Computed values

compound, space group, system, observed, functional, result
B2 C1 Y1, Pmma, same cell size and shape as UB2C, -, DFT (r2SCAN), density of states within about 0.2 eV of the Fermi level 0.230 states/eV per atom
ordered Ga0.5Al0.5S, P-6m2, -, -, HSE06+D3, elastic constant C33 21.38 GPa; elastic constant C44 4.79 GPa; Poisson's ratio (Hill average) 0.240
Hf1 S3 Se1 Zr1, Cm, -, -, HSE06+D3(BJ), theoretical smallest direct gap 1.370 eV
Se2 Sr1, Pnnm, -, -, GLLB-SC, theoretical smallest direct gap 3.004 eV
Co2 P2 Zr1, P-3m1, -, -, RPA@r2SCAN, formation energy -0.85 eV/atom
Ag1 Cd1 Y10, Cmmm, -, -, PET-MAD-S 1.6 (machine-learned potential), volume 30.6 Å³/atom
BaIn2, Imma, -, -, MACE-MPA-0 (machine-learned potential), volume 33.0 Å³/atom
Sb2 Te3, R-3c, uniaxially strained by -2% along [1-100], unstrained Sb2 Te3 (R-3m): volume 31.24 Å³/atom (diffraction), hybrid DFT (HSE06), volume 40.1 Å³/atom
Co1 Cu1, P-6m2, under 2 GPa, -, WC, density of states within about 0.2 eV of the Fermi level 1.034 states/eV per atom; mean Fermi velocity 3.061 10⁵ m/s; spin polarisation near the Fermi level -65.83 %; largest spin moment on one atom 1.558 μB
Cu4ZnCdSn2S8, C2, -, -, HSEsol, theoretical smallest direct gap 1.282 eV
Mg1 S3 Te1 Zn3, P3m1, [0001]–[1-100] shear strain: +2.25%, -, DFT (LDA), hole mass (harmonic mean over directions) 0.293 m_e
Ga1 Gd4 Hg2 Pt1, Pmmm, uniaxially strained by -1.5% along [010], -, DFT (PBEsol), volume 23.3 Å³/atom
Mo1 Nb2 Ni1 Ti2, P4mm, (110) in-plane biaxial strain of +1.5%, -, hybrid DFT (HSE06), density of states within about 0.2 eV of the Fermi level 0.761 states/eV per atom
Ge4 Hf1 Pd2 Ti1, P4mm, -, -, HISS, theoretical band gap 0.00 eV
Fe2RuNi2Cu, C2, spins up-up-down, -, DFT (PBEsol), density of states within about 0.4 eV of the Fermi level 1.153 states/eV per atom; spin polarisation near the Fermi level -1.50 %; largest spin moment on one atom 2.286 μB; energy relative to the parallel start 48.93 meV per Fe atom
Cu7 Ni5, P3m1, "under biaxial strain of +2.4% in the (0001) plane, other dimensions fixed", -, DFT (PBEsol), net magnetic moment 0.15 μB/atom